Task: estimate the PBEsol result for GaCd3N in Pm-3m.
Answer: density of states within about 0.2 eV of the Fermi level 0.596 states/eV per atom

Q: What does PBEsol give for CuNi in P-6m2 (at the lattice parameters of NiPt)?
A: The mean Fermi velocity is 2.616 10⁵ m/s, the largest spin moment on one atom is 0.178 μB, the Drude plasma energy (mean over directions) is 4.516 eV, the Drude plasma energy (in the basal plane) is 4.881 eV, the resistivity times mean free path, ρλ (mean over directions) is 8.760 10⁻¹⁶ Ω m² and the resistivity times mean free path, ρλ (in the basal plane) is 7.372 10⁻¹⁶ Ω m².

Q: What does PBEsol give for Hf2Zr2Si3Ge in Pm (+2.4% biaxial strain in the (001) plane, other dimensions held)?
A: The mean distance to the nearest neighbour is 2.631 Å, the shortest distance from Zr to its first shell of neighbours is 2.725 Å and the longest distance from Zr to its first shell of neighbours is 3.010 Å.

As measured, ZrO2 (P42/nmc) at ambient pressure has a volume of 11.13 Å³/atom (diffraction).
Task: estimate the PET-OMAD-S (machine-learned potential) result for ZrO2 in P42/nmc (at 4 GPa).
Answer: volume 11 Å³/atom

Task: estimate the LDA (VWN) result for Rb2Ca2Cl5Br in Cmmm (on the lattice of Cs2Ca2Cl5Br).
Answer: electron effective mass 0.40 m_e

Q: What does r2SCAN give for InMo3Te3 in P6_3/m ((0001) plane strained biaxially by -1.5%)?
A: The energy relative to the unstrained cell is 2.144 meV/atom and the mean in-plane stress, positive in tension is -0.893 GPa.

Q: What does r2SCAN give for Bi4MnZrCa2 in P-4m2 (remark: doubtful: it includes the strain energy of another functional's geometry)?
A: The formation energy is -0.5 eV/atom.

When CdS (F-43m) is measured, the highest zone-centre phonon is 246 cm⁻¹ (film, 4.1 nm, 100 K, in situ resonant Raman).
Q: What does PBE give for wurtzite CdS in P63mc (remark: without LO-TO splitting)?
A: The highest zone-center phonon is 280 cm-1.

Q: What does PBEsol give for PtIr3Cu6 in P-6m2 ((0001) plane strained biaxially by -2.4%) (remark: doubtful)?
A: The energy relative to the unstrained cell is 24.03 meV/atom.

Q: What does PBE give for FeSbAs in Pmn2_1 ((001) plane strained biaxially by +1%)?
A: The longest distance from Fe to its first shell of neighbours is 2.606 Å and the strain normal to the (001) plane is -0.332 %.

Task: estimate the PBEsol result for MgS2 in R-3m (shear strain of +3% between the [0001] and [1-100] directions).
Answer: mean distance to the nearest neighbour 2.249 Å, shortest distance from Mg to its first shell of neighbours 2.570 Å and longest distance from Mg to its first shell of neighbours 2.597 Å

Task: estimate the PBE result for RbAlSiO4 in P63 (+3% uniaxial strain along [11-20], other dimensions held).
Answer: calculated smallest direct gap 4.416 eV

Q: What does PBEsol give for B6N5P in R3 ((0001) plane strained biaxially by -3.6%)?
A: The calculated band gap is 2.9 eV.

Q: What does PET-OMAD-S (machine-learned potential) give for AlGaAsSb in R3m?
A: The shear modulus (Hill average) is 30.38 GPa, the Young's modulus (Hill average) is 76.83 GPa, the elastic constant C11 is 97.30 GPa, the elastic constant C12 is 31.46 GPa, the elastic constant C13 is 30.53 GPa and the elastic constant C33 is 109.8 GPa.

Task: estimate the PBEsol result for GaLaSb2 in C222_1.
Answer: formation energy -0.7 eV/atom

Q: What does PBE give for HfTi3O8 in Cm?
A: The shortest distance from Hf to its first shell of neighbours is 1.964 Å and the longest distance from Hf to its first shell of neighbours is 2.276 Å.

Q: What does PBE give for Au2In in P63/mmc?
A: The volume is 20 Å³/atom.

Q: What does PBEsol give for GaIn2Lu in P4/mmm (uniaxial strain ∥ [100]: -0.8%)?
A: The lattice constant c is 4.498 Å, the density is 9.219 g/cm³, the mean distance to the nearest neighbour is 3.082 Å, the shortest distance from In to its first shell of neighbours is 3.082 Å, the longest distance from In to its first shell of neighbours is 3.140 Å and the mean transverse strain is 0.264 %.

Q: What does PBEsol give for TaInO4 in P-4m2?
A: The formation energy is -2.3 eV/atom.

Task: estimate the GW (G0W0 from PBE) result for SnSiO4 in Cmmm (shear strain of +4.5% between the [001] and [010] directions).
Answer: calculated band gap 4.3 eV

Q: What does r²SCAN+rVV10 give for In2AgAu2 in P3m1 (at 6 GPa)?
A: The calculated band gap is 0.0 eV.

Task: estimate the PET-MAD-S 1.6 (machine-learned potential) result for CdMgSe2 in R3m (remark: without LO-TO splitting).
Answer: highest zone-center phonon 289 cm-1

Experimentally, ZrS (P4/nmm) has a = 3.55, c = 6.31 Å (diffraction).
Task: estimate the PBE result for ZrS in P4/nmm.
Answer: lattice constant a 3.607 Å, lattice constant c 5.536 Å, density 5.685 g/cm³ and mean distance to the nearest neighbour 2.620 Å

Q: What does optB88-vdW give for Mn6AlGaC2 in Fm-3m (spins alternating (111) planes) (remark: doubtful: it includes the strain energy of another functional's geometry)?
A: The energy relative to the ferromagnetic start is 8.68 meV per Mn atom.

Task: estimate the optB86b-vdW result for VTa2Si6 in C222 (remark: doubtful: it includes the strain energy of another functional's geometry).
Answer: formation energy -0.4 eV/atom

Q: What does rev-vdW-DF2 give for Hg2SO4 in P2/c?
A: The electron effective mass is 0.37 m_e.

Task: estimate the PBE result for ZnMnSe2 in P-3m1.
Answer: formation energy -0.4 eV/atom

In experiments on WSSe (alloy, P63/mmc), the optical gap is 1.77 eV (1 layer, micro-photoluminescence peak).
Task: estimate the PBE+D3(BJ) result for WSSe in R3m.
Answer: calculated smallest direct gap 1.795 eV

Task: estimate the LDA result for TaMoSTe3 in P3m1.
Answer: density of states within about 0.2 eV of the Fermi level 0.646 states/eV per atom

Task: estimate the r2SCAN result for MoWO5 in Amm2 ((001) plane strained biaxially by +3.6%).
Answer: longest distance from O to its first shell of neighbours 2.503 Å and strain normal to the (001) plane -1.894 %

Task: estimate the rigid-ion Morse (force field) result for MgZn3O4 in Pmm2 (-0.75% biaxial strain in the (001) plane).
Answer: energy relative to the unstrained cell 0.315 meV/atom and mean in-plane stress, positive in tension -0.590 GPa

Q: What does MACE-MPA-0 (machine-learned potential) give for Ir2HfWO8 in Pmmm?
A: The shear modulus (Hill average) is 78.90 GPa and the Young's modulus (Hill average) is 211.6 GPa.